First-principles data

1. trigonal TlAgSe2 (space group P-31m, no. 162): HSE06+D3 atomic volume 27 Å³/atom; vs observed: volume 28.01 Å³/atom (diffraction)
2. rhombohedral AsI3 (space group R-3, no. 148): PBE+D3 (remark: it relaxed far from the starting structure) atomic volume 36 Å³/atom; vs observed: volume 40.19 Å³/atom (diffraction)